DFT results

## Sn$_2$SSe$_3$ (space group C2/m), sheet, 2 layers
rSCAN results
hole effective mass (harmonic mean over directions): 0.380 m_0

## InCu$_2$Sb (space group P-6m2)
AM05 results
N(E) within ~0.2 eV of E$_F$: 0.292 states/eV per atom
Fermi velocity averaged over the Fermi surface: 10.31 10⁵ m/s
Hill-averaged shear modulus G$_H$: 30.80 GPa
Hill Young's modulus E$_H$: 82.61 GPa
elastic stiffness constant C$_{11}$: 116.6 GPa
elastic stiffness constant C$_{12}$: 86.72 GPa

## In$_3$P$_2$As (space group Imm2), neutral As-site vacancy (V$_\text{As}$), 30-atom cell
PBE results
calculated largest gap near E$_F$: 0.504 eV
calculated ε(lowest unoccupied) − ε(highest occupied): 0.000 eV

## Zr$_4$Co$_2$FeNiIn$_2$ (space group Amm2)
PBE results
N(E) within ~0.4 eV of E$_F$: 0.945 states/eV per atom
Zr$_2$CoNiIn–Zr$_2$CoFeIn mixing energy (Cmmm endmembers as reference): 22.61 meV atom⁻¹

## FeCo$_2$Pt(010) surface (space group C2/m), 3.9 Å film
LDA results
work function φ: 5.07 eV

## W$_3$Se$_4$S$_2$, sheet
optB88-vdW results
E$_{vac}$ − E$_{VBM}$: 5.34 eV

## Cd$_5$SeTe$_4$(11-20) surface (space group R3m), 9.1 Å film
PBEsol results
EA: 4.00 eV

## Cu$_2$Al$_3$(10-10) surface (space group P-3m1), 3.6 Å film
PBEsol results
N(E) within ~0.2 eV of E$_F$: 0.551 states/eV per atom

## Zr2TiN3 (space group P-3m1), (10-10) surface, 8.2 Å film
PBEsol results
surface energy γ: 2.93 J m⁻²

## 1T-NbS$_2$, neutral S-site vacancy (V$_\text{S}$), under +1% of biaxial strain in the (0001) plane, 27-atom cell
r2SCAN+rVV10 results
N(E) within ~0.4 eV of E$_F$: 0.409 states/eV per atom

## cubic BaF$_2$(111) surface, 10.9 Å film
PBE results
surface energy γ: 0.27 J m⁻²
measured: surface energy 0.28 J/m² ((111) face, cleavage)

## Pd2SeS3 (space group Pc)
rev-vdW-DF2 results
remark: doubtful: it relaxed to a cell whose proportions differ from the given one's by over 8%
V/N: 18.8 Å³/atom

## GaAl3PAs3 (space group R3m)
PET-OMAD-S (machine-learned potential) results
ΔH$_f$: -0.42 eV/atom

## B2 NiAl (space group Pm-3m), (110) surface, 12.2 Å film
LDA results
calculated energy gap: 0.00 eV
measured: bulk NiAl (CsCl structure, Pm-3m): band gap 0 eV (metallic, no gap)

## CoNiCuAl3 (space group Amm2), (010) surface, 8.2 Å film
SevenNet-l3i5 (machine-learned potential) results
surface energy γ: 1.29 J m⁻²

## LiGaS$_2$(110) surface (space group I-42d), 6.0 Å film
HSE06@PBE results
calculated energy gap: 3.78 eV
measured: bulk LiGaS2 (orthorhombic Pna21): band gap 4.15 eV (single crystal, optical absorption)

## BaNbMnAs$_2$(100) surface (space group I-4m2), 6.0 Å film
PBE results
remark: doubtful: it includes the strain energy of another functional's geometry
surface energy γ: 1.20 J m⁻²

## HfSn$_2$Se$_6$ (space group C2/m), sheet, 2 layers
optB88-vdW results
E$_{vac}$ − E$_{VBM}$: 6.05 eV

## MgTi$_2$O$_4$ (space group I4$_1$/amd), neutral Mg-site vacancy (V$_\text{Mg}$), 28-atom cell, from the pure elements
PBEsol results
formation enthalpy: 1.54 eV

## Ba$_2$Te$_3$(110) surface (space group I4$_1$md), 9.4 Å film
rSCAN results
EA: 3.46 eV

## Tl$_4$InNbS$_6$ (space group Cm)
MS2 results
remark: doubtful: it includes the strain energy of another functional's geometry
ΔH$_f$: -0.52 eV/atom

## 3R-MoS$_2$ (space group R3m), sheet, 4 layers
PBE+D2 results
electron band mass: 0.74 m_0

## MgAgAs-type TiPtGe, Au replacing Pt (Au$_\text{Pt}$), 1 in 8
PBE results
calculated largest gap near E$_F$: 0.882 eV
calculated ε(lowest unoccupied) − ε(highest occupied): 0.000 eV

## antifluorite Ir$_2$P(111) surface, 12.9 Å film
PBE results
work function φ: 4.95 eV

## NbMoS$_4$ (space group C2/m), sheet, 1 layer
PBE+D3(BJ) results
cleaving energy: 0.57 J m⁻²

## trigonal Se (space group P3121), neutral Se vacancy, under +3% of biaxial strain in the (0001) plane, 27-atom cell, from the pure elements
rev-vdW-DF2 results
remark: doubtful
formation enthalpy: 1.24 eV

## Sn$_6$GeSi$_5$ (space group P1), neutral interstitial Li atom (Li$_\text{i}$), 24-atom cell, from the pure elements
PBE+D3 results
remark: doubtful: it includes the strain energy of another functional's geometry
formation enthalpy: -0.22 eV

## NbSi$_3$C$_4$(11-20) surface (space group P3m1), 4.7 Å film
MACE-MPA-0 (machine-learned potential) results
surface energy γ: 2.11 J m⁻²

## CuPt-ordered InGaP$_2$, under +1.5% of biaxial strain in the (0001) plane ({111} on the underlying cubic axes)
PBEsol results
calculated largest gap near E$_F$: 0.427 eV
calculated ε(lowest unoccupied) − ε(highest occupied): 0.427 eV
measured: unstrained Ga0.5In0.5P (CuPt-ordered, R3m): band gap 1.85 eV (298 K, ordered alloy, smallest gap observed)

## Pt$_2$STe (space group R3m), sheet, 1 layer
optB88-vdW results
remark: doubtful
work function φ: 4.63 eV

## MgLiBi(110) surface (space group F-43m), 11.4 Å film
PBEsol results
mean distance to the closest neighbouring atom: 2.789 Å
separation of the film's two opposite outermost atomic planes: 11.16 Å
smallest interatomic separation: 2.740 Å

## Fe$_2$CoNi (space group Pmmm)
MACE-MPA-0 (machine-learned potential) results
Hill-averaged shear modulus G$_H$: 50.44 GPa
Hill Young's modulus E$_H$: 135.8 GPa
Voigt-Reuss-Hill Poisson ratio ν$_{VRH}$: 0.346
speed of sound (longitudinal, polycrystalline): 5.082 km s⁻¹
polycrystalline transverse sound velocity: 2.466 km s⁻¹
θ$_D$^el: 365.8 K